PBEsol run on YPt2Pd (P4/mmm) finished: mean density of states in a window of roughly ±0.4 eV centred on E_F = 0.671 states/eV per atom
PBEsol run on Y3RuAl3Sn2 intermetallic (P-62m), (10-10)-oriented surface, slab thickness = 18.6 Å finished: E_vac − E_F = 3.5 eV
r²SCAN run on CsCl-type ruthenium monosilicide, Pt on the Si site, 1-in-16 replacement finished: lattice parameter along the a axis = 2.927 angstrom, average bond length at the dopant site (8 nearest neighbors) = 2.605 angstrom, ΔV_atom/V_atom = 1.412 %
HSEsol run on gadolinium zirconium oxide (Gd2ZrO5) (Cmcm) finished: maximum spin magnetic moment on a single atom = 6.909 μB
PBEsol run on RbCoF3 (P4/mmm), Cu substituting for Co, 1 in 6 finished: mean density of states in a window of roughly ±0.4 eV centred on E_F = 0.684 states/eV per atom, degree of spin polarisation around E_F = -21.35 %, net μ_spin per cell = 3.632 μB, maximum spin magnetic moment on a single atom = 2.675 μB
rVV10 run on rock-salt uranium arsenide, (001)-oriented surface, slab thickness = 14.2 Å finished: maximum spin magnetic moment on a single atom = 2.062 μB
r²SCAN run on Mg2SiO4 (Cmc21), W substituting for Si, 1 in 10 (remark: doubtful: two programs disagree under PBEsol) finished: maximum spin magnetic moment on a single atom = 0.956 μB
r²SCAN run on cesium mercury indium selenide (CsHg2InSe4) (I222) (remark: doubtful) finished: harmonic mean of the directional hole effective masses = 1.436 m_e
r²SCAN run on strontium carbonate (P2_1/m), (010)-oriented surface, slab thickness = 10.1 Å finished: conduction band minimum below the vacuum level = 1.5 eV
r²SCAN+SOC run on ZrAuCu intermetallic (P-6m2), (11-20)-oriented surface, slab thickness = 13.4 Å (remark: doubtful: it includes the strain energy of another functional's geometry) finished: surface formation energy = 2.0 J/m^2
PET-OMat-S (machine-learned potential) run on TaCu2Al intermetallic (P4/mmm) finished: formation enthalpy = -0.1 eV per atom
HISS run on barium titanium sulfide (BaTiS4) (C2/c), (001)-oriented surface, slab thickness = 11.1 Å finished: calculated lowest direct bandgap = 2.831 eV
HSE06 run on Cs2NaVF6 (R-3m), neutral Cs vacancy (site 1 of 2), 40-atom cell finished: calculated E_LUMO − E_HOMO = 0.030 eV, net μ_spin per cell = 7 μB, maximum spin magnetic moment on a single atom = 1.637 μB
evGW@r²SCAN run on magnesium aluminum oxide (MgAl10O16) (R3m) finished: calculated largest gap near E_F = 8.279 eV, calculated E_LUMO − E_HOMO = 8.279 eV
HSE06+D3 run on ordered W0.5Mo0.5S2 (Cm), freestanding sheet, 1-layer slab finished: calculated lowest direct bandgap = 2.321 eV; vs experimental value: bulk W0.5Mo0.5S2 (alloy, P63/mmc): smallest direct gap 1.92 eV (80 K, reflectance)
r²SCAN run on Hf3TiTa4Cr4 (P2/m) finished: mean bond length at the Ti site for 12-fold coordination = 2.796 angstrom, mean bond length at the Hf site for 12-fold coordination = 2.845 angstrom
r²SCAN run on MnSbS2Cl (Pnma), (010)-oriented surface, slab thickness = 3.8 Å (remark: not the ground state) finished: maximum spin magnetic moment on a single atom = 4.389 μB
LDA run on BaAgBiTe3 (P21/m), (010) surface, 9.0 Å film (remark: doubtful: it includes the strain energy of another functional's geometry) finished: surface formation energy = 0.5 J/m^2
r²SCAN run on Sr3BiO6 (R-3) finished: formation enthalpy = -2.2 eV per atom
LDA run on Pd12Au3Bi (P4/mmm), Ag substituting for Pd (site 3 of 5), 1 in 24 finished: mean density of states in a window of roughly ±0.4 eV centred on E_F = 1.052 states/eV per atom
rev-vdW-DF2 run on Hf2Au3 intermetallic, (110) surface slab, roughly 7 Å in thickness, outermost Au sites occupied by Hg finished: E_vac − E_F = 4.4 eV
PET-OMat-S (machine-learned potential) run on SnGe5Si8 (Cm), neutral Si vacancy defect (site 5 of 8), relative to the pure elements, supercell of 28 atoms finished: defect formation energy = 1.5 eV
PBEsol run on silver gallium germanide (Ag14GaGe) (Amm2) finished: mean density of states in a window of roughly ±0.4 eV centred on E_F = 0.288 states/eV per atom
PBEsol run on Cs2SbOF5 (I4mm) finished: formation enthalpy = -2.5 eV per atom
PBEsol run on Sc6Al6SiN11 (Cm) finished: lattice parameter along the a axis = 10.55 angstrom, length of lattice vector b = 6.314 angstrom, c-axis lattice parameter = 9.195 angstrom
r²SCAN run on In3Ga2P4As (Cm), neutral interstitial Cu atom, relative to the pure elements, supercell of 30 atoms (remark: doubtful) finished: defect formation energy = 1.9 eV
r²SCAN+SOC run on Y5CS5 (P-1), neutral Y vacancy defect (site 2 of 3), 33-atom simulation cell finished: mean density of states in a window of roughly ±0.4 eV centred on E_F = 0.017 states/eV per atom
PBEsol run on Na2TlPS4 (I-42m) finished: lowest zone-centre optic mode frequency (negative when imaginary) = 35.33 1/cm
PBEsol run on Hf2Pt2S3Se5, neutral Se vacancy defect (site 2 of 3) in a sheet, 36-atom simulation cell (remark: doubtful) finished: conduction band minimum below the vacuum level = 4.8 eV
HSE06 run on Ba3Sc2O7 (I4/mmm), neutral Ba vacancy (9-fold site), 60-atom cell, from the pure elements (remark: doubtful: it includes the strain energy of another functional's geometry) finished: defect formation energy = 10.1 eV
r²SCAN+SOC run on Mg5HfAg4 intermetallic (P4/mmm) finished: mean density of states in a window of roughly ±0.2 eV centred on E_F = 0.443 states/eV per atom
HSE06 run on La2CuZn4Al3 (P-4m2), neutral Zn vacancy (site 3 of 3), 30-atom cell finished: mean density of states in a window of roughly ±0.4 eV centred on E_F = 0.415 states/eV per atom